{"formula": "antifluorite dipotassium hexabromorhenate", "case": "(001)-plane biaxial strain: -1.2%", "experiment": "unstrained K2ReBr6 (Fm-3m): volume = 31.65 Å³/atom (diffraction)", "xc": "PBE", "remark": "not the ground state", "atomic volume [Å3/atom]": 33.1}
{"formula": "orthorhombic Sn2Zn3Ni3", "sg": "Pmm2, #25", "case": "uniaxial strain ε = +2% along [001]", "xc": "PBE", "atomic volume [Å3/atom]": 15.2}
{"formula": "InGaPSb", "sg": "Pmm2", "xc": "PBEsol", "atomic volume [Å3/atom]": 26.8}
{"formula": "tetragonal Ag2LiSbI6", "sg": "P4/m, #83", "xc": "PBE", "remark": "doubtful: the gap is so narrow that the bands may be inverted", "average electron effective mass [m0]": 0.04}
{"formula": "monoclinic As2Se3 (arsenic(III) selenide)", "sg": "C2/m, #12", "case": "uniaxial strain ε = +1% along [001]", "xc": "CHGNet 0.3.0+D3(BJ) (machine-learned potential)", "remark": "doubtful: it relaxed to a cell whose proportions differ from the given one's by over 8%", "energy relative to the unstrained structure [meV/atom]": 0.089, "uniaxial stress (+ tensile, − compressive) [GPa]": 0.077}
{"formula": "Pd2GeSi", "sg": "Pmc21", "case": "-2% uniaxial strain along [001]", "xc": "MACE-MPA-0 (machine-learned potential)", "atomic volume [Å3/atom]": 15.4}
{"formula": "rhombohedral LiBiO3 (lithium bismuthate)", "sg": "R-3c, #167", "xc": "PBE", "mass per unit volume [g/cc]": 7.053, "avg. NN distance rNN [Å]": 1.968, "unit-cell parameter a [Å]": 5.456, "unit-cell parameter c [Å]": 14.46, "mean bond length between the Bi site and its 6 nearest neighbours [Å]": 2.139}
{"formula": "PdAsSe", "sg": "Immm", "case": "at 5 GPa", "xc": "PBE+D3(BJ)", "density of states N(E) averaged over approximately EF ± 0.2 eV [states/eV per atom]": 0.511}
{"formula": "YSc4GaN6", "sg": "P4mm", "case": "at 6 GPa", "xc": "HSE06", "computed smallest direct gap [eV]": 0.936}
{"formula": "tetragonal barium titanium oxide", "sg": "P4mm, #99", "experiment": "formation enthalpy = -1660 kJ/mol (298 K, Barin's thermochemical tables)", "xc": "MACE-MPA-0 (machine-learned potential)", "formation energy from the elements [eV per atom]": -3.23}
{"formula": "Mn6IrPt", "sg": "P-6m2", "xc": "PW91", "atomic volume [Å3/atom]": 11.8}
{"formula": "trigonal Cd2CaAs2", "sg": "P-3m1, #164", "case": "(0001)-plane biaxial strain: -1%", "xc": "PBE", "min. optical phonon freq. at Γ (imag. as negative) [1/cm]": 64.30}
{"formula": "orthorhombic Pt2Co3Fe3", "sg": "Pmmm, #47", "xc": "MACE-MPA-0 (machine-learned potential)", "VRH shear modulus G [GPa]": 82.57, "isotropic Young's modulus in the Voigt–Reuss–Hill (VRH) scheme [GPa]": 217.3, "Poisson's ratio νH in the Hill approximation": 0.316, "polycrystalline longitudinal elastic wave velocity vl [km/s]": 5.067, "transverse acoustic velocity vT in polycrystalline form [km/s]": 2.628, "Debye temperature derived from elastic moduli [K]": 374.8}
{"formula": "hexagonal GaBNSb", "sg": "P-6m2, #187", "case": "under 1 GPa", "xc": "LDA", "remark": "doubtful", "density of states N(E) averaged over approximately EF ± 0.2 eV [states/eV per atom]": 0.068}
{"formula": "Al2InN3", "sg": "P-3m1", "case": "-1% biaxial strain in the (0001) plane", "xc": "mBJ", "computed smallest direct gap [eV]": 3.668}
{"formula": "cubic ordered Y2Mg0.5Zn0.5S4", "sg": "F-43m, #216", "xc": "mBJ", "computed smallest direct gap [eV]": 2.273}